Calculated properties

In the lab, Ga2AlN3 (alloy, P63mc) shows a band gap of 4.09 eV (film, photoluminescence peak).
Q: What does GGA-PBE give for Ga2AlN3 in P3m1 (-1.5% uniaxial strain along [11-20])?
A: The calculated energy gap is 2.6 eV.

Task: estimate the GGA-PBEsol result for FeIr2Ni in P4/mmm.
Answer: density of electronic states g(E) within roughly 0.2 eV on either side of the Fermi level 1.261 states/eV per atom, mean carrier speed at the Fermi energy 3.071 10⁵ m/s, spin polarization ratio near the Fermi energy 16.37 % and highest spin magnetic moment among all atomic sites 2.523 μB

Task: estimate the GGA-PBEsol result for Co3Ni in P2/m.
Answer: ΔHf 0.0 eV/atom

Q: What does GGA-PBE give for TaWAl10 in P312?
A: The ΔHf is -0.2 eV/atom.

In experiments on K (Im-3m), the plasma energy is 3.72 eV (bcc, optical).
Task: estimate the r²SCAN result for bcc potassium.
Answer: density of electronic states g(E) within roughly 0.2 eV on either side of the Fermi level 0.702 states/eV per atom, mean carrier speed at the Fermi energy 8.991 10⁵ m/s, Drude plasma energy ħω_p averaged over directions 4.251 eV and ⟨ρλ⟩ (orientational average) 22.85 10⁻¹⁶ Ω m²

Q: What does r²SCAN give for Mg2HgS2Se in Cm (on the lattice of Cd2HgS2Se)?
A: The calculated minimum direct band gap is 1.772 eV.

Task: estimate the PET-OMAD-S (machine-learned potential) result for CdZnO2 in Pmc21 (+1% uniaxial strain along [001]).
Answer: cell volume per atom 14 Å³/atom

Q: What does PBE+U give for Mg3NiRhO6 in R-3c?
A: The highest spin magnetic moment among all atomic sites is 1.750 μB.

Q: What does GGA-PBEsol give for Cs3TaO8 in I-42m?
A: The cell volume per atom is 18 Å³/atom.

Task: estimate the GGA-PBE result for Pd5NiTe6 in P-3m1 (-2.25% uniaxial strain along [0001], other dimensions held).
Answer: density of electronic states g(E) within roughly 0.4 eV on either side of the Fermi level 0.571 states/eV per atom, strain energy per atom 5.160 meV/atom and uniaxial tensile stress (negative in compression) -3.545 GPa

Q: What does SevenNet-l3i5 (machine-learned potential) give for chalcopyrite copper aluminum ditelluride (+1.2% uniaxial strain along [110]) (remark: without LO-TO splitting)?
A: The highest phonon wavenumber at q = 0 (without LO–TO splitting) is 305 cm^-1.

Task: estimate the DFT-LDA result for a sheet of MnPTe3 (+1.5% biaxial strain in its plane).
Answer: avg. NN distance rNN 2.496 Å, thickness d from the bottommost to the topmost atom 3.023 Å, minimum first-shell distance around Mn 2.575 Å and longest Mn bond length in the first coordination shell 2.575 Å